DFT results

[r²SCAN] W3P (I-42m): mean atomic volume = 15 Å³ per atom
[PET-OMat-S (machine-learned potential)] trigonal Te (P3121): mean atomic volume = 35 Å³ per atom; vs expt.: volume = 33.94 Å³/atom (diffraction)
[MEAM (force field)] Co-Cu compound Co3Cu (P-3m1), +1.5% biaxial strain parallel to (11-20): mean atomic volume = 11 Å³ per atom
[GGA-PBE] TaNb3As2P2 (Cm): mean atomic volume = 17 Å³ per atom